{"formula": "Mg6S4TeSe", "sg": "P3", "case": "-1.2% isotropic strain within the (0001) plane", "xc": "GGA-PBEsol", "lattice constant a [Å]": 7.092, "lattice constant c [Å]": 6.710, "density [g/cm³]": 2.731, "mean distance to the nearest neighbour [Å]": 2.469, "shortest distance from Te to its first shell of neighbours [Å]": 2.726, "longest distance from Te to its first shell of neighbours [Å]": 2.797}
{"formula": "Pd3Co2NiSi3", "sg": "Pm", "xc": "SevenNet-l3i5 (machine-learned potential)", "remark": "without LO-TO splitting", "highest zone-center phonon frequency [cm⁻¹]": 424}
{"formula": "In3GaSe4", "sg": "P3m1", "case": "-2% isotropic strain within the (0001) plane", "xc": "PBEsol+D3", "calculated smallest direct gap [eV]": 0.596}
{"formula": "In5AlP3As3", "sg": "P3m1", "xc": "PBE+D3(BJ)", "calculated band gap [eV]": 0.35}
{"formula": "cubic BaTiO3", "sg": "Pm-3m", "case": "input space group Pmmm, No. 47", "xc": "rigid-ion Morse (force field)", "volume [Å³ per atom]": 12.8, "experiment": "volume 12.87 Å³/atom (diffraction)"}
{"formula": "Sr4RhSbO8", "sg": "C2/m", "xc": "GGA-PBEsol", "lattice constant a [Å]": 13.08, "lattice constant b [Å]": 4.002, "lattice constant c [Å]": 7.915, "density [g/cm³]": 5.917, "mean distance to the nearest neighbour [Å]": 2.118, "β of the conventional cell [°]": 107.8}
{"formula": "beta-PbF2", "case": "2.5 GPa", "xc": "GLLB-SC", "mean electron effective mass [electron masses]": 0.74}
{"formula": "Ti3Zn", "sg": "Pm-3m", "case": "on the lattice of Ti3Ag", "xc": "revPBE", "density of states at the Fermi level [states/eV per atom]": 1.207, "mean Fermi velocity [10⁵ m/s]": 1.638}
{"formula": "TaMoC2", "sg": "C2/m", "case": "at the lattice parameters of TaNbC2", "xc": "GGA-PBE", "mean distance to the nearest neighbour [Å]": 2.171, "mean distance from the Mo site to its 6 nearest neighbours [Å]": 2.240}
{"formula": "Ge3In2O6", "sg": "I4/mmm", "xc": "GGA-PBEsol", "remark": "doubtful", "hole mass (harmonic mean over directions) [m_e]": 0.974}
{"formula": "LaYGeI2", "sg": "R3m", "xc": "PBE+D3(BJ)", "lattice constant a [Å]": 4.308, "lattice constant c [Å]": 31.73, "density [g/cm³]": 5.413, "mean distance to the nearest neighbour [Å]": 3.056, "shortest distance from La to its first shell of neighbours [Å]": 3.007, "longest distance from La to its first shell of neighbours [Å]": 3.274}
{"formula": "tetragonal ZrO2", "case": "+1% uniaxial deformation along [001], cell otherwise fixed", "xc": "GGA-PBE", "calculated smallest direct gap [eV]": 4.179, "experiment": "ZrO2 (tetragonal, P42/nmc): smallest direct gap 5.87 eV (film, nanostructure, 5 nm layers in Al2O3 nanolaminate, Al2O3 absorption subtracted, optical transmission and reflection)"}